* CuPt-ordered InGaP2 in R3m: HSE06 net magnetic moment μ 0.00 Bohr magnetons per atom
* orthorhombic BiCrO₃: r2SCAN+U largest atomic magnetic moment 2.41 μ_B, spontaneous magnetization 0.00 T, E(lowest non-FM order) − E(FM) -30 meV per magnetic atom; vs observed: BiCrO3 (C2/c): saturation moment per atom 0.01 μB (in a saturating field, approximate weak net moment of antiferromagnet, below 120 K); BiCrO3 (C2/c): ordered moment 2.55 μB (for Cr, by neutron diffraction)
* potassium sodium magnesium fluoride (KNaMg₂F₆) in Fm3̄m: HSE06 computed smallest direct gap 8.69 eV, density 3.01 g cm⁻³, formation energy ΔEcp relative to the most competing phases 26 meV/atom
* CuNbN2 in C2/m: r2SCAN+rVV10 E_form -0.62 eV/atom
* Sr₈Fe₂Sb₂S₇ in C2/m: r2SCAN+rVV10 density 4.20 g cm⁻³, energy of cohesion 4.67 eV/atom, DOS(EF) 0.097 per eV per atom
* Th-Mn-Ni compound ThMnNi₄ in Pmma: r²SCAN density 9.98 g cm⁻³, formation energy ΔEcp relative to the most competing phases 7 meV/atom, energy of cohesion 4.99 eV/atom, DOS(EF) 0.54 per eV per atom
* thallium nickel chloride (TlNiCl₃) in Pm3̄m, transition: Néel: r2SCAN+U fit to orders, Monte Carlo Néel temperature from energy mapping 338 K; vs observed: TlNiCl3 (P63/mmc): Néel temperature 13 K (magnetic susceptibility)
* La3YTe6 in R-3c: r2SCAN+rVV10 net magnetic moment μ 0.00 Bohr magnetons per atom
* Cs3Zr2I9 in P63/mmc: r2SCAN+rVV10 volume 42.5 Å³/atom; vs observed: volume 42.10 Å³/atom (diffraction)
* LaLu₃TeSe₅ in P1: optB86b-vdW E_form -1.76 eV/atom
* Zr-Cu compound Zr₂Cu in Cmce: r²SCAN volume 20.2 Å³/atom; vs observed: Zr2Cu (I4/mmm): volume 19.33 Å³/atom (diffraction)
* potassium terbium copper selenide (KTb₂CuSe₄) in Cmcm: PBE density 5.82 g cm⁻³, formation energy ΔEcp relative to the most competing phases -12 meV/atom
* rubidium lutetium hafnium oxide (RbLuHfO₄) in P2/m: HSEsol computed smallest direct gap 5.21 eV, density 8.66 g cm⁻³
* manganese iron fluoride (Mn₂FeF₆) in C2/m: PBE volume 12.9 Å³/atom
* NaBiO3 in Pnma: r²SCAN shear modulus μ 68.9 GPa, Young's modulus E 169 GPa
* cobalt boride (Co₂B) in I4/mcm: PBE net magnetic moment μ 0.69 Bohr magnetons per atom; vs observed: saturation moment per atom 0.507 μB (Al2Cu type, bulk magnetic measurements)